Calculated properties

Ca3Ag3P2Bi (P-6) by PET-OMat-S (machine-learned potential) -> Hill-averaged shear modulus G_H 30.19 GPa, E_VRH 76.54 GPa, c11 93.29 GPa, c12 37.23 GPa, c13 33.79 GPa, c33 98.03 GPa
ZrWS4 (P-6m2) by GFN1-xTB (tight binding) (remark: doubtful: it relaxed to a cell whose proportions differ from the given one's by over 8%) -> Hill-averaged shear modulus G_H 24.34 GPa, E_VRH 64.09 GPa, c11 148.6 GPa, c12 57.85 GPa, c13 18.48 GPa
Sr2HfSnO6 (C2/m) by MACE-MPA-0 (machine-learned potential) -> Hill-averaged shear modulus G_H 80.97 GPa, E_VRH 205.8 GPa, Voigt-Reuss-Hill Poisson ratio ν_VRH 0.271, isotropic aggregate V_P 6.134 km s⁻¹, v_t (polycrystal) 3.437 km s⁻¹, Θ_D (elastic) 475.1 K
Ti4HCl (P2/m) by PET-OMat-S (machine-learned potential) -> Hill-averaged shear modulus G_H 39.97 GPa, E_VRH 106.2 GPa
Sn5GeC4 (Imm2) by PET-MAD-S 1.6 (machine-learned potential) -> Hill-averaged shear modulus G_H 63.80 GPa, E_VRH 159.5 GPa, Voigt-Reuss-Hill Poisson ratio ν_VRH 0.250, estimated Vickers hardness (empirical correlation) 9.634 GPa, isotropic aggregate V_P 5.370 km s⁻¹, v_t (polycrystal) 3.101 km s⁻¹
Cd3ZnTe4 (P3m1) by PET-OMat-S (machine-learned potential) -> Hill-averaged shear modulus G_H 14.50 GPa, E_VRH 38.32 GPa, c11 55.33 GPa, c12 28.68 GPa, c13 21.68 GPa, c33 67.62 GPa
CdMgSSe (R3m) by LDA -> Hill-averaged shear modulus G_H 17.05 GPa, E_VRH 46.67 GPa, c11 88.58 GPa, c12 48.44 GPa, c13 42.04 GPa
MnZn3 (Pm-3m) by LDA (remark: not the ground state; doubtful: differences from other cells or methods may come from unequal k-meshes, smearings or other settings) -> Hill-averaged shear modulus G_H 63.61 GPa, E_VRH 162.1 GPa, c11 172.5 GPa, c12 93.14 GPa, c44 87.25 GPa
Ta2GeC (Immm) by PET-OMAD-S (machine-learned potential) -> Hill-averaged shear modulus G_H 76.48 GPa, E_VRH 200.7 GPa, Voigt-Reuss-Hill Poisson ratio ν_VRH 0.312, isotropic aggregate V_P 4.698 km s⁻¹, v_t (polycrystal) 2.457 km s⁻¹, Θ_D (elastic) 334.5 K
SrHfCu8Ge2 (Cmmm) by PET-OMAD-S (machine-learned potential) -> Hill-averaged shear modulus G_H 49.17 GPa, E_VRH 129.4 GPa
Cu2O (Pn-3m) by LDA -> Hill-averaged shear modulus G_H 4.56 GPa, E_VRH 13.53 GPa, c11 156.3 GPa, c12 141.5 GPa, c44 3.26 GPa; vs experiment: shear modulus 10.35 GPa (Cu2O type, Hill average from single-crystal elastic constants, ultrasonic pulse), Young's modulus 30.12 GPa (cuprite), C11 121 GPa (cuprite, simple cubic, quoted earlier experiment), C12 105 GPa, C44 12.1 GPa (pulse-echo)
Zr4HfN5 (R-3m) by SevenNet-l3i5 (machine-learned potential) -> Hill-averaged shear modulus G_H 122.8 GPa, E_VRH 315.7 GPa, c11 406.5 GPa, c12 159.5 GPa, c13 177.7 GPa, c33 362.4 GPa
ScGa2AlN4 (P-42m) by PET-OMat-S (machine-learned potential) -> Hill-averaged shear modulus G_H 76.24 GPa, E_VRH 197.3 GPa, c11 228.1 GPa, c12 128.6 GPa, c13 125.2 GPa, c33 224.0 GPa
ZrTi3Si4 (Cc) by PET-MAD-S 1.6 (machine-learned potential) -> Hill-averaged shear modulus G_H 92.34 GPa, E_VRH 225.8 GPa, Voigt-Reuss-Hill Poisson ratio ν_VRH 0.223, isotropic aggregate V_P 7.481 km s⁻¹, v_t (polycrystal) 4.469 km s⁻¹, Θ_D (elastic) 589.5 K
ReO3-type tungsten(VI) oxide by PET-MAD-S 1.6 (machine-learned potential) -> Hill-averaged shear modulus G_H 118.2 GPa, E_VRH 301.0 GPa, c11 576.0 GPa, c12 42.86 GPa, c44 63.73 GPa, Voigt-Reuss-Hill Poisson ratio ν_VRH 0.273
Ti4AlGeC2 (P-6m2) by PET-OMat-S (machine-learned potential) -> Hill-averaged shear modulus G_H 109.2 GPa, E_VRH 261.3 GPa, c11 288.6 GPa, c12 81.89 GPa, c13 62.62 GPa, c33 298.7 GPa